compound; space group; system; lab value; theory; volume per atom [Å³/atom]
HgMg3S4; P-43m; [001] axis strained uniaxially by -0.75%; -; MS0; 23.3
A15 AuTa3; -; -; volume = 17.78 Å³/atom (diffraction); WC; 17.4
AgCs3Te; P63/m; -; -; DFT (PBEsol); 46.3
CdAg2I4; I-42m; -; -; r2SCAN meta-GGA; 38.5
TaMoSe4; P-6m2; -; -; vdW-DF-C09; 21.2
brannerite-type V2MnO6; C2/m; -; volume = 11.39 Å³/atom (diffraction); DFT (PBEsol); 10.8
AlInS2; R-3m; -; -; r2SCAN meta-GGA; 20.4
In2Ag2Te3Se; C2; -; -; SevenNet-0 (machine-learned potential); 33.6
Hg5MgSe4Te2; P3m1; -2% biaxial strain parallel to (0001); -; LC-ωPBE; 28.6
GeSi4C5; I-4m2; -; -; PET-MAD-S 1.6+D3(BJ) (machine-learned potential); 10.5
sudovikovite (PtSe2); -; [11-20] axis strained uniaxially by +1.5%; unstrained PtSe2 (P-3m1): volume = 20.18 Å³/atom (diffraction); rVV10; 21.8
AuK3Se2; R-3c; -; volume = 34.49 Å³/atom (diffraction); DFT (PBEsol); 34.1
InTlCuAgSe4; I-4; -; -; DFT-LDA; 25.6
SiGe; Pnnm; -; -; r2SCAN meta-GGA; 21.3
O1-NiO2; -; [1-100] axis strained uniaxially by +1.5%; -; rev-vdW-DF2; 9.9
In2PdBa; Cmcm; -; -; r2SCAN meta-GGA; 28.3
half-Heusler PtTiGe; -; [001] axis strained uniaxially by -1%; -; PET-OMat-S (machine-learned potential); 17.9
PdRhBa2; R3m; -; -; r2SCAN meta-GGA; 38.0
CoRh2Hf; P4/mmm; -; -; HSE12; 14.8
In2PAs; C2/m; -; -; HSE06 hybrid DFT; 21.7
CuAuTi4; P4/mmm; -; -; DFT (PBEsol); 15.7
Hf4AsC2S; P-6m2; -; -; MACE-MPA-0 (machine-learned potential); 15.4
Cu4AuHf; F-43m; -; -; PET-OMat-S (machine-learned potential); 13.9
Sb4Se3; Pnma; under 1.5 GPa; -; rVV10; 30.3